DFT results

At the PBEsol+D3 level, BaMgLa2O5 (Immm) shows a V/N of 15.1 Å3/atom.
At the DFT (PBEsol) level, orthorhombic ZnFeO₂ (#47) shows a polycrystalline longitudinal sound velocity of 6.262 km s⁻¹, a transverse elastic wave velocity in the polycrystal of 2.898 km s⁻¹ and a Debye temperature from elastic constants of 456.1 K.
According to DFT-LDA, monoclinic MoP₂ (#12) (uniaxial strain ε = -1.2% along [001]) has an average DOS within approximately ±0.2 eV of the Fermi level of 0.238 states/eV per atom, an elastic strain energy of 2.255 meV atom⁻¹ and a σ_uniaxial (tensile > 0) of -3.954 GPa.
At the optB88-vdW level, monoclinic BaV₃O₈ (#12) (remark: doubtful: it includes the strain energy of another functional's geometry) shows a formation energy of -2.91 eV/atom.
According to optPBE-vdW, tetragonal Ce₂IrRh₅B₂ (#139) has an average DOS within approximately ±0.2 eV of the Fermi level of 1.619 states/eV per atom, a spin polarization P close to the Fermi level of 53.61 % and a largest local magnetic moment (spin contribution) of 0.208 μ_B.
According to DFT (PBEsol), Cs2Cu2HfSe4 (P1) has a relative energy vs. the C222 ordering with 100% heteroatomic pairs of 107.2 meV atom⁻¹.
According to rev-vdW-DF2, alpha-MoO3 (Pnma) (-0.8% biaxial strain in the (100) plane) has a V/N of 12.7 Å3/atom. Measurements on unstrained MoO3 (Pnma) find a volume of 12.69 Å³/atom (diffraction).
According to DFT (PBEsol), tetragonal CaC₂ (#139) ((001)-plane biaxial strain: +4.5%) has a direction-averaged hole mass mh (harmonic mean) of 2.036 m_0, an elastic strain energy of 21.63 meV atom⁻¹ and an average of the two in-plane principal stresses (tension taken as positive) of 4.533 GPa.
According to hybrid DFT (HSE06), monoclinic Zr₃VMoC₅ (#8) has a formation energy of -0.60 eV/atom.
At the hybrid DFT (HSE06) level, cubic TaFe (#221) (parallel spin alignment) shows a largest local magnetic moment (spin contribution) of 1.991 μ_B.
According to SevenNet-0 (machine-learned potential), cubic Tl₃AsO₄ (#218) (remark: without LO-TO splitting) has a highest-frequency Γ mode without LO–TO splitting of 729 cm^-1.
According to AM05, KNaLiNiO2 (I-4m2) has a net magnetic moment μ of 0.17 μ_B/atom.